DFT results

RhSn₄ (P3₁21, no. 152), pressurized to 1 GPa
functional: r²SCAN+D3(BJ)-ATM
calculated VBM–CBM gap: 0.00 eV

Rb₂KAg₃Sb₂ (R3̄m, no. 166), +2% (101̄0) biaxial strain, out-of-plane dimension fixed
functional: evGW@r²SCAN
calculated VBM–CBM gap: 2.17 eV

TaV₂Ni₆Hg₃ (Cmmm, no. 65)
functional: HISS+SOC
calculated VBM–CBM gap: 0.00 eV

Y₂ScHf₃Ir₆ (Immm, no. 71)
functional: rVV10+SOC
calculated VBM–CBM gap: 0.00 eV

Ta₂OsIr₂NiZn₂ (P4̄m2, no. 115)
functional: SCAN+rVV10
calculated VBM–CBM gap: 0.00 eV

Ir₂CuAl₄ (R3̄m, no. 166)
functional: GAM
calculated VBM–CBM gap: 0.00 eV

CsNa₂TaSe₃O (Cm, no. 8), pressurized to 3 GPa
functional: RS-DDH
calculated VBM–CBM gap: 4.13 eV

Ti₂MoS₂Se₄ (P3m1, no. 156)
functional: HSEsol
calculated VBM–CBM gap: 0.33 eV

Au₂In₃Sb₂ (Fmm2, no. 42), pressurized to 2 GPa
functional: N12
calculated VBM–CBM gap: 0.00 eV

SnPt₂Se₆ (C2/m, no. 12), ε = +1% along [010], all other strain components zero
functional: LDA
remark: doubtful: a control may not isolate what it is meant to, or may not be quite as described
calculated VBM–CBM gap: 0.42 eV

C₁₀H₁₂O₈ (P1̄, no. 2), pressurized to 6 GPa
functional: HSE06+D3(BJ)
calculated VBM–CBM gap: 4.49 eV

Hg₃Bi₂S₂Cl₈ (C2/m, no. 12), (100) biaxial strain, ε = -0.8%
functional: r²SCAN+rVV10
calculated VBM–CBM gap: 3.38 eV
measured: unstrained Hg3Bi2S2Cl8 (C2/m): optical gap = 3.26 eV (at an unstated temperature, by optical measurement)

Ga₂Se₂Te (I4₁md, no. 109), (100) biaxial strain, ε = +1%
functional: r2SCAN
calculated VBM–CBM gap: 2.07 eV

W₂FeB₂ (P4/mbm, no. 127)
functional: PBEsol+DMFT
calculated VBM–CBM gap: 0.00 eV

CsCdCoH₆ (P312, no. 149), pressurized to 12 GPa
functional: DD-r²SCANH
calculated VBM–CBM gap: 3.86 eV

La₃Ni₂Sn₇ (Cmmm, no. 65), uniaxial strain ∥ [010]: -1.6%
functional: r2SCAN
calculated VBM–CBM gap: 0.00 eV